Calculated properties

LiOs2O6 [P321] | DFT (r2SCAN) | V/N 9.8 Å³ per atom
Cr7 Mg16 N24 W1 [Pm, No. 6] | DFT (r2SCAN) | V/N 11.8 Å³ per atom
K2 N2 O5 [P1, No. 1] | r²SCAN+rVV10 | V/N 15.3 Å³ per atom
spinel Lu₂MgSe₄ | DFT (r2SCAN) | V/N 26.8 Å³ per atom
Bi2Fe2Al2O9 [Pbam] | DFT (r2SCAN) | V/N 12.9 Å³ per atom
Ba7Sr8BiO2(O2)15 [P1] | DFT (r2SCAN) | V/N 15.7 Å³ per atom
Nb1 Ni6 Sc1 [P6₃/mmc, No. 194] | MS2 | V/N 12.0 Å³ per atom
tetradymite-type Sb2Te2Se [R-3m] | optB86b-vdW | V/N 30.9 Å³ per atom; vs experiment: volume = 30.32 Å³/atom (302 K, diffraction)
TiRuGa [I4mm], no spin | DFT (r2SCAN) | V/N 14.5 Å³ per atom
Ta2Ni3S8 [Pbam] | DFT (r2SCAN) | V/N 18.9 Å³ per atom; vs experiment: volume = 18.10 Å³/atom (diffraction)
Al3 Ba1 Er1 N4 O3 Si1 [P6₃mc, No. 186] | r²SCAN+rVV10 | V/N 12.3 Å³ per atom
As14 Cd1 Cs4 [P2₁/c, No. 14] | r²SCAN+rVV10 | V/N 33.5 Å³ per atom; vs experiment: volume = 33.59 Å³/atom (200 K, diffraction)
Ca1 Cu2 Si2 [I4/mmm, No. 139] | DFT (r2SCAN) | V/N 16.1 Å³ per atom; vs experiment: volume = 16.32 Å³/atom (diffraction)
Cu1 Si4 Ti2 [Cmcm, No. 63] | DFT (PBEsol) | V/N 13.6 Å³ per atom
TaMoC [C2/m] | DFT (r2SCAN) | V/N 13.2 Å³ per atom
Cu8 N1 [Fm3̄m, No. 225] | DFT (r2SCAN) | V/N 11.2 Å³ per atom